Within DFT-PBEsol, Sn2Ge6Se6TeS in Imm2 is found to have a formation energy of -0.26 eV per atom.

C<sub>6</sub>H<sub>6</sub>N<sub>4</sub>O<sub>2</sub> in P-1 (-2% biaxial strain in the (100) plane) was studied in r²SCAN+D3(BJ), where its longest distance from N to its first shell of neighbours equals 1.337 Å and its strain normal to the (100) plane equals 1.674 %.

Cd<sub>5</sub>OS<sub>4</sub> in I-4m2 was studied in DFT (LDA), where its volume equals 22.0 Å³ per atom.

LuTaSe<sub>4</sub> in P2/c was studied in DFT-PBEsol, where its mean electron effective mass equals 1.30 electron masses.

Within DFT-PBEsol, RbCrSnSe<sub>4</sub> in P1 (P1 order with 67% unlike pairs) is found to have a volume of 28.7 Å³ per atom.

Ti<sub>5</sub>WMn<sub>4</sub> in P4/mmm (at 12 GPa) was studied in DFT-r2SCAN, where its density of states within about 0.2 eV of the Fermi level equals 1.012 states/eV per atom.

SnNiIn<sub>2</sub> in P3m1 was studied in PET-OMat-S (machine-learned potential), where its formation energy equals 0.01 eV per atom.

Within SCAN+rVV10, PbHfSiO<sub>5</sub> in C2/c (+0.75% biaxial strain in the (100) plane) is found to have a calculated band gap of 3.73 eV.

Experimentally, BiFeO3 (R3c) has an ordered moment of 3.75 μB (for Fe). Within PBEsol+SOC, BiFeO<sub>3</sub> in P4mm is found to have a largest spin moment on one atom of 3.672 μB and a largest orbital moment on one atom, in size of 0.023 μB.

CuGe<sub>4</sub>Se<sub>3</sub>Te<sub>2</sub> in I4mm (at 2 GPa) was studied in DFT-PBEsol, where its density of states within about 0.2 eV of the Fermi level equals 0.370 states/eV per atom.

Ta<sub>3</sub>WGe<sub>3</sub> in R3m was studied in TASK (remark: doubtful), where its density of states within about 0.2 eV of the Fermi level equals 0.741 states/eV per atom.

Within PBEsol+D3(BJ), C2H12B2N2 in P21/c (remark: doubtful: it includes the strain energy of another functional's geometry) is found to have a formation energy of -0.34 eV per atom.

Within DFT-PBEsol, Pb<sub>3</sub>Be<sub>3</sub>S<sub>2</sub>Se<sub>4</sub> in Cm is found to have a formation energy of -0.50 eV per atom.

Within SevenNet-l3i5 (machine-learned potential), Ca<sub>2</sub>ScIn<sub>9</sub> in I4/mmm is found to have an elastic constant C44 of 12.37 GPa, a Poisson's ratio (Hill average) of 0.376, a longitudinal speed of sound in a polycrystal of 2.923 km/s, a transverse speed of sound in a polycrystal of 1.304 km/s and an elastic Debye temperature of 149.2 K.

Within r²SCAN+SOC, Ti<sub>2</sub>V<sub>2</sub>Si<sub>4</sub>As<sub>3</sub>P in I4mm is found to have a formation energy of -0.56 eV per atom.

Ga<sub>3</sub>AlBSb<sub>5</sub> in R3m (+3% biaxial strain in the (0001) plane) was studied in r²SCAN+SOC, where its density of states within about 0.2 eV of the Fermi level equals 0.033 states/eV per atom, its energy relative to the unstrained cell equals 18.19 meV/atom and its mean in-plane stress, positive in tension equals 3.435 GPa.

In2Hf2O7 in C2/m was studied in v2-sregTM, where its calculated band gap equals 2.82 eV.

Within rev-vdW-DF2, ZrPt<sub>2</sub>SSe<sub>5</sub> in P3m1 (on the lattice of VPt2SSe5) is found to have a mean distance to the nearest neighbour of 2.537 Å and a mean distance from the Zr site to its 6 nearest neighbours of 2.625 Å.

HfSTe in Aem2 (+4.5% shear strain between [001] and [010]) was studied in v2-sregTM, where its density of states within about 0.2 eV of the Fermi level equals 0.198 states/eV per atom.

NaCaPbNbO<sub>6</sub> in F-43m was studied in DD-RSH-CAM, where its calculated band gap equals 4.65 eV.

monoclinic CBr<sub>4</sub> (at 4 GPa) was studied in HSE06+D3(BJ) (remark: without LO-TO splitting), where its highest zone-center phonon frequency equals 714 cm⁻¹.

In experiments on unstrained Mn3Si (Fm-3m), the volume is 11.67 Å³/atom (diffraction). Heusler-type Mn<sub>3</sub>Si (+0.5% uniaxial strain along [111]) was studied in DFT-PBEsol (remark: doubtful), where its volume equals 10.8 Å³ per atom.

Ir<sub>8</sub>Ni<sub>3</sub> in C2/m (at 7.5 GPa) was studied in DFT (LDA), where its density of states within about 0.4 eV of the Fermi level equals 1.164 states/eV per atom.

Within HSE06+D3, C<sub>8</sub>H<sub>8</sub>N<sub>2</sub>S<sub>2</sub> in C2/c (at 3 GPa) is found to have a calculated band gap of 1.76 eV.

HfCoNiSi<sub>2</sub> in Cccm was studied in MACE-MPA-0 (machine-learned potential), where its bulk modulus equals 172 GPa.

Within DFT-r2SCAN, TaPb<sub>2</sub> in Fddd is found to have a formation energy of 0.25 eV per atom.

Within rev-vdW-DF2, PtNiF2 in R-3m (+3.6% biaxial strain in the (0001) plane) is found to have a net magnetic moment of 0.53 μB per atom.

Within DFT-PBEsol, PdPt<sub>5</sub> in C2/m is found to have a density of 20.11 g/cm³, a mean distance to the nearest neighbour of 2.750 Å, a lattice constant a of 12.03 Å, a lattice constant b of 2.758 Å, a lattice constant c of 5.531 Å and a β of the conventional cell of 103.2 °.

perovskite-type Mn<sub>4</sub>C (+3.6% uniaxial strain along [001]) was studied in MN15-L (remark: doubtful: the run may have ended in a false, metastable or unconverged electronic or spin state), where its net magnetic moment equals 2.45 μB per atom.

Experimentally, Si (Fd-3m) has a volume of 20.02 Å³/atom (300 K, diffraction). Si in R-3m was studied in rev-vdW-DF2, where its volume equals 14.8 Å³ per atom.

Within DFT-r2SCAN, Pd$_{2}$Si$_{2}$U in I4/mmm is found to have a net magnetic moment of 0.00 μB per atom.

Cs<sub>2</sub>PuCl<sub>6</sub> in P-3m1 was studied in DFT-r2SCAN, where its largest spin moment on one atom equals 3.850 μB.